DFT results

Calculations on Ca2Zn2S3Se (P3m1) with HSE03 yield a calculated band gap of 2.36 eV.
Calculations on Pd6PTe2 (I4mm) with PET-MAD-S 1.6 (machine-learned potential) yield a lowest optical phonon at the zone centre (negative if imaginary) of -91.44 cm⁻¹.
With MACE-MPA-0 (machine-learned potential), we obtain for Ti4NbCu3 (P4/mmm, no. 123) (remark: doubtful: it relaxed to a cell whose proportions differ from the given one's by over 8%) a shear modulus (Hill average) of 23.42 GPa, a Young's modulus (Hill average) of 65.61 GPa, an elastic constant C11 of 127.8 GPa, an elastic constant C12 of 122.3 GPa, an elastic constant C13 of 98.82 GPa and an elastic constant C33 of 112.8 GPa.
Calculations on NaPbTiBiO6 (F-43m, no. 216) with rMS-RPBEl yield an energy of formation of -1.47 eV per atom.
Calculations on Sr2Ca2Sb2S (I4/mmm, no. 139) with DFT-PBEsol yield an elastic constant C13 of 14.38 GPa, an elastic constant C33 of 93.31 GPa, an elastic constant C44 of 18.71 GPa, a Poisson's ratio (Hill average) of 0.233, a longitudinal speed of sound in a polycrystal of 4.388 km/s and a transverse speed of sound in a polycrystal of 2.589 km/s.
Calculations on Al4P3Bi (I-42m) with PET-OMAD-S (machine-learned potential) yield a lowest optical phonon at the zone centre (negative if imaginary) of 78.79 cm⁻¹.
With DFT-HSE06, we obtain for AuVF6 (R-3) a calculated band gap of 1.93 eV.
Calculations on Rb4HgP2 (R-3m, no. 166) with DFT-PBEsol yield a bulk modulus of 16 GPa.
Calculations on MgZn2HgSe4 (Fmm2, no. 42) with DFT-r2SCAN yield a volume of 25.2 Å³ per atom.
With DFT-r2SCAN, we obtain for Os8Al (I4/mmm) a volume of 14.3 Å³ per atom.
With DFT-PBEsol, we obtain for Ta2TiWCo8 (P-4m2, no. 115) (P = 4 GPa) a reflectance at 589 nm of 63.23 %, a refractive index at 589 nm of 2.727, an extinction coefficient at 589 nm of 3.972, a refractive index at 193 nm of 1.246 and an extinction coefficient at 193 nm of 2.525.
With DFT-PBEsol, we obtain for Au3GaTe4 (I-42m) a lowest optical phonon at the zone centre (negative if imaginary) of 32.05 cm⁻¹.
In experiments on MgAu2Ga (P63/mmc), the volume is 17.91 Å³/atom (297 K, diffraction). With WC, we obtain for MgAu2Ga (P63/mmc, no. 194) a volume of 18.1 Å³ per atom.
Calculations on Zr8Zn4InGa3 (Immm, no. 71) (-4.5% equibiaxial strain in (010)) with DFT-PBEsol yield a density of states within about 0.4 eV of the Fermi level of 0.705 states/eV per atom, an energy relative to the unstrained cell of 33.08 meV/atom and a mean in-plane stress, positive in tension of -6.269 GPa.
With SCAN+rVV10, we obtain for Pb3SnO (Pm-3m, no. 221) an energy of formation of -0.32 eV per atom.
With M11-L, we obtain for Sc5Sb4Se (I4/m, no. 87) (uniaxial strain ∥ [100]: +1.5%) a density of states within about 0.2 eV of the Fermi level of 0.353 states/eV per atom.
Calculations on Hf2Ti2Cr3N7 (R3m, no. 160) (P = 12 GPa) with DFT-PBEsol yield a net moment of 0.42 μB per atom.
With DFT-PBEsol, we obtain for Ag4SiGeS6 (Cm, no. 8) (P = 6 GPa) a volume of 19.1 Å³ per atom.
With CAM-B3LYP, we obtain for TeAsBr (C2/m, no. 12) (remark: doubtful: the k-mesh, or the interpolation on it, may be too coarse) a calculated smallest direct gap of 4.160 eV.
Calculations on Ta4GaB (P4/mcc, no. 124) with PET-OMAD-S (machine-learned potential) yield a shear modulus (Hill average) of 113.0 GPa, a Young's modulus (Hill average) of 284.4 GPa, an elastic constant C11 of 315.8 GPa, an elastic constant C12 of 128.3 GPa, an elastic constant C13 of 138.7 GPa and an elastic constant C33 of 324.1 GPa.
Calculations on Zn4Sn3SiP8 (C2, no. 5) with DFT-PBEsol yield a calculated band gap of 1.06 eV.
With DFT (LDA), we obtain for InSnBi (Fddd) a density of states within about 0.4 eV of the Fermi level of 0.497 states/eV per atom.
With mBEEF, we obtain for Hf2Ni4ZnGa (P-3m1, no. 164) (uniaxially strained by +1.6% along [1-100], zero transverse strain) a density of states within about 0.2 eV of the Fermi level of 0.620 states/eV per atom.
Calculations on Cd3MgS2Te2 (Pmm2, no. 25) (+0.8% equibiaxial strain in (100)) with DD-RSH-CAM yield a calculated band gap of 1.89 eV.
Calculations on Ni2AuCuSn4 (P312, no. 149) with DFT-PBEsol yield a calculated band gap of 0.00 eV.
With HISS, we obtain for Cr5B3 (I4/mcm) a density of states within about 0.4 eV of the Fermi level of 0.440 states/eV per atom.
Calculations on WTaSi4C6 (P3m1, no. 156) with rSCAN yield a density of states within about 0.4 eV of the Fermi level of 0.276 states/eV per atom.
With DFT-r2SCAN, we obtain for NiCoSe3 (Cmc21, no. 36) a volume of 16.8 Å³ per atom.
Calculations on lithia (Pnma, no. 62) (P = 12 GPa) with DFT-r2SCAN yield a hole mass (harmonic mean over directions) of 1.514 m_e.
With DFT-PBEsol, we obtain for BaSrTiS4 (I4mm, no. 107) a volume of 23.7 Å³ per atom.
With DFT-HSE06, we obtain for HgAlGaSe2Te2 (C2, no. 5) an energy of formation of -0.58 eV per atom.
With DFT-HSE06, we obtain for V7Cu (I4/mmm, no. 139) a density of states within about 0.2 eV of the Fermi level of 0.846 states/eV per atom.